Computed values

When Ba4CaCu2O6(CO3) (Amm2) is calculated with r²SCAN (remark: Its Cu is formally divalent, but has no moment here. Opposed spins weren't tried, and may lie lower and have a far wider gap, so this state and its values may be false), the gap slope with pressure is 45.4 meV/GPa, the calculated gap slope with log volume is -3.70 eV, the calculated least direct gap slope with log volume is -3.20 eV and the hydrostatic bulk modulus is 81.4 GPa.

When K2MgGeSe4 (I-42m) is calculated with r2SCAN+rVV10, the gap slope with pressure is -44.8 meV/GPa, the calculated gap slope with log volume is 1.21 eV, the calculated least direct gap slope with log volume is 0.56 eV and the hydrostatic bulk modulus is 26.9 GPa.

We ran r²SCAN on GdCuOSe (P4/nmm) and found that its gap slope with pressure is 57.2 meV/GPa, its calculated gap slope with log volume is -4.98 eV, its calculated least direct gap slope with log volume is -4.98 eV, its log moment slope with log volume is 0.01 and its hydrostatic bulk modulus is 86.9 GPa.

We ran r2SCAN+rVV10 on HgCd2Se2S (Cmc21) and found that its gap slope with pressure is 35.1 meV/GPa, its calculated gap slope with log volume is -1.97 eV, its calculated least direct gap slope with log volume is -1.97 eV and its hydrostatic bulk modulus is 56.3 GPa.

We ran r²SCAN on Cs2KCuF6 double perovskite and found that its gap slope with pressure is 13.3 meV/GPa, its calculated gap slope with log volume is -0.55 eV, its calculated least direct gap slope with log volume is -0.55 eV, its log moment slope with log volume is 0.03 and its hydrostatic bulk modulus is 41.0 GPa.

When Na2Ni2B12O21 (C2/c) is calculated with r2SCAN+U, the gap slope with pressure is 104 meV/GPa, the calculated gap slope with log volume is -6.36 eV, the calculated least direct gap slope with log volume is -6.36 eV, the log moment slope with log volume is -0.03 and the hydrostatic bulk modulus is 61.0 GPa.

When Yb2(C2O4)(HPO3)2·4H2O (P-1) is calculated with r²SCAN, the gap slope with pressure is 38.3 meV/GPa, the calculated gap slope with log volume is -1.74 eV, the calculated least direct gap slope with log volume is -1.74 eV, the log moment slope with log volume is 0.02 and the hydrostatic bulk modulus is 45.3 GPa.

We ran r²SCAN on Rb2KScF6 (P21/c) and found that its gap slope with pressure is 146 meV/GPa, its calculated gap slope with log volume is -5.61 eV, its calculated least direct gap slope with log volume is -5.64 eV and its hydrostatic bulk modulus is 38.3 GPa.

When Y2SnF8 (C2/m) is calculated with r²SCAN, the gap slope with pressure is 7.7 meV/GPa, the calculated gap slope with log volume is -0.71 eV, the calculated least direct gap slope with log volume is -0.21 eV and the hydrostatic bulk modulus is 91.4 GPa.

When CaNiO3 (P63mc) is calculated with r2SCAN+U, the gap slope with pressure is -3.6 meV/GPa, the calculated gap slope with log volume is 0.31 eV, the calculated least direct gap slope with log volume is 0.06 eV and the hydrostatic bulk modulus is 85.6 GPa.

When C17H17FO2 (P-1) is calculated with r2SCAN+rVV10, the gap slope with pressure is -81.9 meV/GPa, the calculated gap slope with log volume is 1.01 eV, the calculated least direct gap slope with log volume is 0.95 eV and the hydrostatic bulk modulus is 12.3 GPa.

Measurements on Ca2MgSi2O7 (P-421m) find a bulk modulus of 93.5 GPa (powder, synchrotron X-ray diffraction). We ran r²SCAN on åkermanite (dicalcium magnesium disilicate) and found that its gap slope with pressure is 40.2 meV/GPa, its calculated gap slope with log volume is -3.89 eV, its calculated least direct gap slope with log volume is -3.87 eV and its hydrostatic bulk modulus is 96.8 GPa.

We ran r²SCAN on GdCuO2 (P63/mmc) and found that its gap slope with pressure is 2.8 meV/GPa, its calculated gap slope with log volume is -0.34 eV, its calculated least direct gap slope with log volume is -0.60 eV, its log moment slope with log volume is 0.02 and its hydrostatic bulk modulus is 120 GPa.

We ran r2SCAN+U on MnSc2SnO6 (R3) and found that its gap slope with pressure is -2.2 meV/GPa, its calculated gap slope with log volume is 0.39 eV, its calculated least direct gap slope with log volume is 0.39 eV, its log moment slope with log volume is 0.04 and its hydrostatic bulk modulus is 173 GPa.

We ran r²SCAN on CaScAlSiO6 (C2) and found that its gap slope with pressure is 19.6 meV/GPa, its calculated gap slope with log volume is -2.20 eV, its calculated least direct gap slope with log volume is -2.62 eV and its hydrostatic bulk modulus is 112 GPa.

When ZnBeTe2 (I-42d) is calculated with r2SCAN+rVV10, the gap slope with pressure is -32.6 meV/GPa, the calculated gap slope with log volume is 1.84 eV, the calculated least direct gap slope with log volume is 2.49 eV and the hydrostatic bulk modulus is 56.5 GPa.

We ran r2SCAN+rVV10 on Ba3AsP2 (P-62m) and found that its gap slope with pressure is -15.3 meV/GPa, its calculated gap slope with log volume is 0.61 eV, its calculated least direct gap slope with log volume is 0.63 eV and its hydrostatic bulk modulus is 39.8 GPa.

When SrLaCrO4 (I4mm) is calculated with r2SCAN+U, the gap slope with pressure is -31.0 meV/GPa, the calculated gap slope with log volume is 4.84 eV, the calculated least direct gap slope with log volume is 3.47 eV, the log moment slope with log volume is 0.24 and the hydrostatic bulk modulus is 156 GPa.

We ran r2SCAN+rVV10 on Bi2OSF2 (Pmc21) and found that its gap slope with pressure is -26.0 meV/GPa, its calculated gap slope with log volume is 1.08 eV, its calculated least direct gap slope with log volume is 1.38 eV and its hydrostatic bulk modulus is 41.7 GPa.

Experiment gives RbN3 (I4/mcm) a bulk modulus of 24 GPa. We ran r²SCAN on alpha-rubidium azide (I4/mcm) and found that its gap slope with pressure is 66.8 meV/GPa, its calculated gap slope with log volume is -1.40 eV, its calculated least direct gap slope with log volume is -1.40 eV and its hydrostatic bulk modulus is 21.0 GPa.

In experiments on Ge3N4 (P63/m), the bulk modulus is 218 GPa (β). We ran r²SCAN on beta-Ge3N4 (P63/m) and found that its gap slope with pressure is 57.3 meV/GPa, its calculated gap slope with log volume is -11.4 eV, its calculated least direct gap slope with log volume is -11.4 eV and its hydrostatic bulk modulus is 199 GPa.

We ran r2SCAN+rVV10 on HfSnSe3 (Pnma) and found that its gap slope with pressure is -99.6 meV/GPa, its calculated gap slope with log volume is 2.63 eV, its calculated least direct gap slope with log volume is 2.44 eV and its hydrostatic bulk modulus is 26.4 GPa.

We ran r2SCAN+U on NiGeTeO6 (P-31c) and found that its gap slope with pressure is 26.5 meV/GPa, its calculated gap slope with log volume is -3.98 eV, its log moment slope with log volume is -0.02 and its hydrostatic bulk modulus is 150 GPa.

When AgSnTeO6 (C2/c) is calculated with r²SCAN, the gap slope with pressure is -11.4 meV/GPa, the calculated gap slope with log volume is 0.94 eV, the calculated least direct gap slope with log volume is 0.61 eV, the log moment slope with log volume is -0.03 and the hydrostatic bulk modulus is 82.4 GPa.

We ran r²SCAN on Pb4IF7 (Cmcm) and found that its gap slope with pressure is 96.1 meV/GPa, its calculated gap slope with log volume is -3.99 eV and its hydrostatic bulk modulus is 41.5 GPa.

We ran r2SCAN+rVV10 on Cu2HgSiTe2Se2 (C2) and found that its gap slope with pressure is 43.3 meV/GPa, its calculated gap slope with log volume is -2.71 eV, its calculated least direct gap slope with log volume is -2.71 eV and its hydrostatic bulk modulus is 62.5 GPa.

When YBCO6.5 (Fmmm) is calculated with r²SCAN, the gap slope with pressure is -0.2 meV/GPa, the calculated gap slope with log volume is 0.02 eV and the hydrostatic bulk modulus is 101 GPa.

When Ag6ClF5 (C2/m) is calculated with r²SCAN, the gap slope with pressure is -19.2 meV/GPa, the calculated gap slope with log volume is 0.78 eV, the calculated least direct gap slope with log volume is -0.38 eV and the hydrostatic bulk modulus is 40.9 GPa.

We ran r²SCAN on Sr4GeN4 (C2/c) and found that its gap slope with pressure is 43.9 meV/GPa, its calculated gap slope with log volume is -3.39 eV, its calculated least direct gap slope with log volume is -3.89 eV and its hydrostatic bulk modulus is 77.3 GPa.

We ran r2SCAN+rVV10 on Ca(NH3)2Cl2 (Imma) and found that its gap slope with pressure is 106 meV/GPa, its calculated gap slope with log volume is -2.12 eV, its calculated least direct gap slope with log volume is -2.12 eV and its hydrostatic bulk modulus is 20.1 GPa.

When C7H5KOS (C2/c) is calculated with r2SCAN+rVV10, the gap slope with pressure is -20.8 meV/GPa, the calculated gap slope with log volume is 0.31 eV, the calculated least direct gap slope with log volume is 0.48 eV and the hydrostatic bulk modulus is 14.8 GPa.

When C12H12BN8O4PbRe (P-1) is calculated with r2SCAN+rVV10, the gap slope with pressure is -185 meV/GPa, the calculated gap slope with log volume is 2.74 eV, the calculated least direct gap slope with log volume is 2.74 eV and the hydrostatic bulk modulus is 14.8 GPa.